r2SCAN+rVV10 gives Bi5CuS8 in C2 a theoretical bandgap of 0.23 eV. r2SCAN+rVV10 gives Ca<sub>4</sub>Ge<sub>4</sub>O<sub>11</sub> in P1, triclinic a theoretical bandgap of 2.42 eV. HSE06+D3 gives ZnIn2SnSb4 in I-42m a theoretical bandgap of 0.63 eV. r2SCAN+rVV10 predicts that BiBeHf in P4/nmm, tetragonal has a theoretical bandgap of 0.00 eV. r2SCAN+rVV10 gives BiSrO<sub>2</sub>Cl in Cmcm, orthorhombic a theoretical bandgap of 3.84 eV. Measurements on it find a band gap of 3.5 eV (powder). r2SCAN predicts that InVNbC in P-3m1, trigonal has a theoretical bandgap of 0.00 eV. HSE06 predicts that YKTe<sub>2</sub> in R-3m, rhombohedral has a theoretical bandgap of 1.97 eV. r2SCAN+rVV10 gives Cs<sub>3</sub>O<sub>4</sub> in Fdd2, orthorhombic a theoretical bandgap of 0.06 eV.